Compound & Space group & System & Method & Remark & Result & expt. \\
\hline
MgGaAlSeS2Te & P1 & - & PET-OMat-S (machine-learned potential) & - & cell volume per atom 26 Å³/atom & - \\
Mg$_{3}$Zn$_{2}$Sn(110) surface & P4/mmm, tetragonal & 11.7 Å film & r2SCAN & - & work function 4.0 eV & - \\
TaNb$_{6}$C$_{3}$N$_{4}$ & Cm, monoclinic & neutral Ta antisite on the Nb site (site 6 of 6), 42-atom cell & r2SCAN & - & N(E) within ~0.4 eV of E$_{F}$ 0.458 states/eV per atom & - \\
L12 VRh$_{3}$ & - & Fe substitutional on vanadium, 25% Fe & r2SCAN+rVV10 & - & N(E) within ~0.4 eV of E$_{F}$ 0.732 states/eV per atom; degree of spin polarisation around E$_{F}$ 6.53 %; total magnetic moment per cell 4.04 Bohr magnetons; largest on-site spin moment 3.413 Bohr magnetons & - \\
NaFeH$_{3}$ & P6$_{3}$/mmc, hexagonal & - & r2SCAN & doubtful: it includes the strain energy of another functional's geometry & enthalpy of formation -0.1 eV per atom & - \\
MgLa$_{2}$Y & C2/m, monoclinic & - & r2SCAN & - & N(E) within ~0.2 eV of E$_{F}$ 1.185 states/eV per atom & - \\
Mn$_{2}$PtNi$_{9}$ & P-3m1, trigonal & - & SevenNet-0 (machine-learned potential) & - & incompressibility 197 GPa & - \\
Cd$_{5}$ZnS$_{5}$Te & P3m1, trigonal & neutral Cd vacancy (site 5 of 5), 36-atom cell & B3PW91 & - & computed electronic gap between occupied and empty levels 0.000 eV & - \\
orthorhombic molybdic oxide & - & - & DSH & - & computed maximum bandgap in the neighbourhood of the Fermi energy 3.854 eV; computed electronic gap between occupied and empty levels 3.854 eV & band gap 3.0 eV (orthorhombic layered) \\
Sr2OPo & P4/nmm & - & HISS & - & conduction-band effective mass 0.33 m₀ & - \\
Sb$_{2}$STe$_{2}$ & R-3m, rhombohedral & free-standing 2D crystal, 2 layers & TM & - & CBM depth below vacuum 4.2 eV & - \\
CsHgBiF$_{6}$(11-20) surface & P312, trigonal & 6.2 Å film & HSE06 & - & CBM depth below vacuum 2.6 eV & - \\
Hf2Sn & I4/mcm & (101) surface, 12.9 Å film & r2SCAN & - & work function 3.7 eV & - \\
ScZr$_{12}$Zn$_{3}$ & P4/mmm, tetragonal & Hf substitutional on Zr (site 3 of 5), 1 in 24 & HSE06 & - & energy of substitution 0.1 eV & - \\
CoNi$_{4}$(001) surface & I4/m, tetragonal & 6.9 Å film & PBEsol+DMFT & - & largest lasting magnetic moment of any d shell in the paramagnetic regime 1.792 Bohr magnetons; maximum equal-time d-shell moment 1.925 Bohr magnetons & - \\
tantalum(V) oxide (Ta$_{2}$O$_{5}$) & Cmmm, orthorhombic & Cr substitutional on Ta, 1 in 8 & PBEsol & - & energy of substitution 4.7 eV & - \\
MgSc$_{2}$TaN$_{4}$ & P2/m, monoclinic & neutral N vacancy (next to 2 Mg, 3 Sc and 1 Ta), 32-atom cell, from the pure elements & HSE06 & doubtful: it includes the strain energy of another functional's geometry & formation energy 3.8 eV & - \\
HfSe3 & - & neutral Se vacancy (4-fold site) in a sheet, 32-atom cell & r2SCAN & - & vertical distance between the top and bottom atoms 6.228 angstrom; avg. 1NN radial relaxation around the defect (+ outward, − inward) 0.214 angstrom; largest displacement of a host atom 0.224 angstrom & - \\
Sc$_{3}$In$_{2}$Al$_{2}$N$_{7}$ & R-3m, rhombohedral & Zn substitutional on In, 16.7% Zn & r2SCAN & doubtful: two programs disagree under PBEsol & total magnetic moment per cell 0.379 Bohr magnetons & - \\
alpha-tellurium dioxide & - & vanadium substitutional on Te, 1 in 8 & r2SCAN & - & total magnetic moment per cell 1 Bohr magnetons; largest on-site spin moment 0.744 Bohr magnetons & - \\
ordered YSc$_{0.5}$Al$_{0.5}$N$_{2}$ & I-4, tetragonal & - & PBEsol & - & computed maximum bandgap in the neighbourhood of the Fermi energy 2.099 eV; computed electronic gap between occupied and empty levels 2.099 eV & - \\
Ca$_{3}$ZnMnO$_{6}$ & R-3c, rhombohedral & In substitutional on Zn, 1 in 4 & PBEsol & not the ground state & total magnetic moment per cell 11 Bohr magnetons; largest on-site spin moment 2.352 Bohr magnetons & - \\
cubic yttrium(III) oxide & Ia-3, cubic & Au substitutional on Y (site 1 of 2), 1 in 16 & HSE06 & doubtful & computed maximum bandgap in the neighbourhood of the Fermi energy 2.261 eV & undoped Y2O3 (Ia-3): band gap 5.5 eV \\
Pd$_{6}$Sn$_{2}$P & P31m, trigonal & - & N12 & - & N(E) within ~0.4 eV of E$_{F}$ 0.292 states/eV per atom & - \\